Calculated properties

compound; symmetry; case; method; remark; V/N [Å3/atom]; measured
Ta5NbN3; Cm, no. 8; under biaxial strain of -1% in the (001) plane; PET-MAD-S 1.6 (machine-learned potential); -; 13.3; -
Sr3AlAs3; Cmce, no. 64; uniaxial [100] strain of -1.5%; DFT (PBE); -; 29.0; unstrained Sr3AlAs3 (Cmce): volume 28.48 Å³/atom (200 K, diffraction)
ZnIn2S4; I-4, no. 82; -; r2SCAN meta-GGA; -; 24.2; ZnIn2S4 (R3m): volume 22.65 Å³/atom (diffraction)
NaRbAu2; Fm-3m, no. 225; -; DFT (PBEsol); -; 26.0; -
Sc3Ga2N5; C2/m, no. 12; -; DFT (PBE); -; 10.9; -
spinel CdGa2O4; Fd-3m; -2% uniaxial strain along [110]; DFT (PBE); -; 11.8; -
AgAlMo2O8; P2/c, no. 13; -; PET-MAD-S 1.6 (machine-learned potential); -; 11.4; -
AlB3P4; P-43m; +1.5% uniaxial strain along [111]; MACE-MPA-0 (machine-learned potential); -; 13.5; -
RuNi; R-3m, no. 166; -; DFT (PBEsol); -; 12.0; -
WSe3; Pm-3m, no. 221; -; DFT (PBE); -; 30.1; -
TlTaO4; Cmc21, no. 36; -; DFT (PBE); -; 14.4; -
Mn2Ni; I4/mmm, no. 139; -; PET-OMat-S (machine-learned potential); not the ground state; 11.3; -
TaVSe5; Pm; at 2 GPa; PET-OMat-S (machine-learned potential); -; 23.9; -
Nb2W2SSe7; P3m1, no. 156; pressure: 8 GPa; PBE+D3(BJ); -; 18.1; -
CsLiTa2O6; Fm-3m, no. 225; -; DFT (PBEsol); -; 13.0; -
hexagonal-diamond Ge; P63/mmc; -; DFT (PBEsol); -; 22.8; Ge (Fd-3m): volume 22.63 Å³/atom (298 K, diffraction)
Li2O; Fm-3m, no. 225; under biaxial strain of -1.6% in the (111) plane; rigid-ion Morse (force field); -; 8.1; unstrained Li2O (Fm-3m): volume 8.18 Å³/atom (diffraction)
In2GaAl2P5; Cm; -; PET-MAD-S 1.6 (machine-learned potential); -; 22.4; -
Ti; P6/mmm; -; GFN1-xTB (tight binding); -; 18.2; Ti (P63/mmc): volume 17.64 Å³/atom (diffraction)
MgNiO2; R-3m, no. 166; -; rigid-ion Morse (force field); -; 9.4; -
Pb2TeS; P-4m2; -; BLYP; -; 44.9; -
hcp Ag; P63/mmc; -; revPBE+D3(BJ); -; 16.5; volume 17.81 Å³/atom (diffraction)
Ti2CuAl; P4/mmm, no. 123; under biaxial strain of +0.5% in the (001) plane; DFT (PBEsol); -; 14.8; -
In3Sb3SeTe8; Cm, no. 8; under biaxial strain of -1.6% in the (001) plane; PET-OMat-S+D3(BJ) (machine-learned potential); -; 29.7; -